DFT results

- HfBi2SrO6 [No. 146], at 6 GPa: PBEsol (remark: without LO-TO splitting) highest phonon wavenumber at q = 0 (without LO–TO splitting) 643 cm^-1
- Sn5Ge2Si3 [Imm2], -2.4% biaxial strain in the (100) plane: r2SCAN (remark: without LO-TO splitting) highest phonon wavenumber at q = 0 (without LO–TO splitting) 422 cm^-1
- Zn3CuBa [No. 107]: PET-OMAD-S (machine-learned potential) (remark: doubtful: it relaxed to a cell whose proportions differ from the given one's by over 8%; without LO-TO splitting) highest phonon wavenumber at q = 0 (without LO–TO splitting) 169 cm^-1
- In3Nb2HfTi6 [No. 65], -2.4% biaxial strain parallel to (001): r2SCAN (remark: without LO-TO splitting) highest phonon wavenumber at q = 0 (without LO–TO splitting) 253 cm^-1
- La2AsTe [No. 123]: AM05 (remark: without LO-TO splitting) highest phonon wavenumber at q = 0 (without LO–TO splitting) 179 cm^-1
- CdAuNaS2 [No. 156]: PBEsol (remark: without LO-TO splitting) highest phonon wavenumber at q = 0 (without LO–TO splitting) 236 cm^-1
- Al3NiIr2Ti3 [No. 189], +4.5% biaxial strain parallel to (0001): PBEsol (remark: without LO-TO splitting) highest phonon wavenumber at q = 0 (without LO–TO splitting) 325 cm^-1
- TlCs4Br5 [No. 79], +1% biaxial strain parallel to (001): r2SCAN (remark: without LO-TO splitting) highest phonon wavenumber at q = 0 (without LO–TO splitting) 83 cm^-1
- SiF4 [No. 217]: PET-OMat-S+D3(BJ) (machine-learned potential) (remark: without LO-TO splitting) highest phonon wavenumber at q = 0 (without LO–TO splitting) 938 cm^-1
- β-AuSe, uniaxially strained by +1.5% along [001]: HSE06+D3(BJ) (remark: without LO-TO splitting) highest phonon wavenumber at q = 0 (without LO–TO splitting) 237 cm^-1
- Ta2W7 [P-3m1]: PBEsol (remark: without LO-TO splitting) highest phonon wavenumber at q = 0 (without LO–TO splitting) 203 cm^-1
- NbGaO4 [No. 13]: SevenNet-l3i5 (machine-learned potential) (remark: without LO-TO splitting) highest phonon wavenumber at q = 0 (without LO–TO splitting) 775 cm^-1
- Zn3Au2Sc3 [No. 189]: PBEsol (remark: without LO-TO splitting) highest phonon wavenumber at q = 0 (without LO–TO splitting) 255 cm^-1
- AuK2Br2Cl2 [No. 65], -1.5% biaxial strain parallel to (001): HSE06 (remark: without LO-TO splitting) highest phonon wavenumber at q = 0 (without LO–TO splitting) 269 cm^-1
- InSbO4 [F-43m]: r2SCAN (remark: without LO-TO splitting) highest phonon wavenumber at q = 0 (without LO–TO splitting) 958 cm^-1
- CaGeS2 [No. 6]: PBEsol (remark: without LO-TO splitting) highest phonon wavenumber at q = 0 (without LO–TO splitting) 271 cm^-1
- In4PAsN2 [No. 111]: PBEsol (remark: without LO-TO splitting) highest phonon wavenumber at q = 0 (without LO–TO splitting) 441 cm^-1
- PbSi4C5 [No. 82]: PET-OMAD-S (machine-learned potential) (remark: without LO-TO splitting) highest phonon wavenumber at q = 0 (without LO–TO splitting) 810 cm^-1
- PbHf2C MAX phase, +0.75% biaxial strain parallel to (0001): PET-MAD-S 1.6 (machine-learned potential) (remark: without LO-TO splitting) highest phonon wavenumber at q = 0 (without LO–TO splitting) 562 cm^-1
- Au4Si [I-42m], -1.5% uniaxial strain along [110]: PBEsol (remark: without LO-TO splitting) highest phonon wavenumber at q = 0 (without LO–TO splitting) 331 cm^-1
- Pd2Zr [No. 139], using the TiPd2 cell parameters: MACE-MPA-0 (machine-learned potential) (remark: without LO-TO splitting) highest phonon wavenumber at q = 0 (without LO–TO splitting) 217 cm^-1
- CuC2N3 [No. 63], biaxially strained by +2% in the (001) plane, cell otherwise fixed: rVV10 (remark: without LO-TO splitting) highest phonon wavenumber at q = 0 (without LO–TO splitting) 2320 cm^-1 [experimental value: unstrained CuC2N3 (Cmcm): highest zone-centre phonon 2294 cm⁻¹ (powder, Raman and infrared spectroscopy)]
- VW2C2Si [No. 8]: PBEsol (remark: without LO-TO splitting) highest phonon wavenumber at q = 0 (without LO–TO splitting) 622 cm^-1
- MoW2Ta2 [No. 107]: HSE06 (remark: without LO-TO splitting) highest phonon wavenumber at q = 0 (without LO–TO splitting) 255 cm^-1
- Ga5PAsSb3 [No. 160], uniaxially strained by +1.5% along [11-20]: PET-OMat-S (machine-learned potential) (remark: without LO-TO splitting) highest phonon wavenumber at q = 0 (without LO–TO splitting) 327 cm^-1
- Sn2HfTe6 [No. 164], +1% biaxial strain parallel to (0001): r2SCAN+D3(BJ) (remark: without LO-TO splitting) highest phonon wavenumber at q = 0 (without LO–TO splitting) 195 cm^-1
- Cd3Te2Cl2 [No. 199]: PBE0-1/3+SOC (remark: without LO-TO splitting) highest phonon wavenumber at q = 0 (without LO–TO splitting) 195 cm^-1
- Ga5N2As3 [No. 160]: r2SCAN (remark: without LO-TO splitting) highest phonon wavenumber at q = 0 (without LO–TO splitting) 622 cm^-1
- Sr2SCl2 [No. 164]: r2SCAN+D3(BJ) (remark: without LO-TO splitting) highest phonon wavenumber at q = 0 (without LO–TO splitting) 227 cm^-1
- Mg3Zn4Se7 [R3m]: PET-OMat-S (machine-learned potential) (remark: without LO-TO splitting) highest phonon wavenumber at q = 0 (without LO–TO splitting) 323 cm^-1
- In2SbSe [No. 123]: WC (remark: without LO-TO splitting) highest phonon wavenumber at q = 0 (without LO–TO splitting) 165 cm^-1
- AlTi2 [No. 194]: PET-MAD-S 1.6 (machine-learned potential) (remark: without LO-TO splitting) highest phonon wavenumber at q = 0 (without LO–TO splitting) 356 cm^-1